{"formula": "Ti6O", "sg": "P-31m", "case": "+2% biaxial strain in the (11-20) plane", "xc": "BEEF-vdW", "atomic volume [Å^3/atom]": 16, "observed": "unstrained Ti6O (P-31m): volume 15.43 Å³/atom (diffraction)"}
{"formula": "YTi2InC", "sg": "P4/mmm", "xc": "HISS+SOC", "atomic volume [Å^3/atom]": 17}